DFT results

Crystal & Symmetry & System & observed & Method & Calculated minimum direct energy gap [eV] \\
\hline
Ga3Al2As3Sb2 & I-4m2 & -0.75% uniaxial strain parallel to [110] & - & PBE & 0.162 \\
PbTiBr6 & - & sheet, uniaxially strained by +1.6% along a shortest lattice vector & - & GLLB-SC & 2.448 \\
ordered Cd0.5Zn0.5Se & P3m1 & - & Cd0.5Zn0.5Se (alloy, F-43m): band gap = 2.1 eV (experimental value quoted from Adachi's 2009 compilation) & r2SCAN & 1.121 \\
InAlPSb & Pmm2 & - & - & HSE06@PBE & 0.862 \\
ordered InTe0.5S0.5 & Fmmm & +1.6% (001) biaxial strain, out-of-plane dimension fixed & - & r2SCAN & 0.274 \\
Sn2Ge2SSe3 & Pm & +3% biaxial strain parallel to (001) & - & rVV10 & 0.970 \\
h-MgO & P6_3/mmc & - & MgO (Fm-3m): band gap = 7.83 eV & PBEsol & 3.289 \\
cubic CsGeI3 & Pm-3m & - & CsGeI3 (R3m): band gap = 1.6 eV & HSE06@PBE & 0.841 \\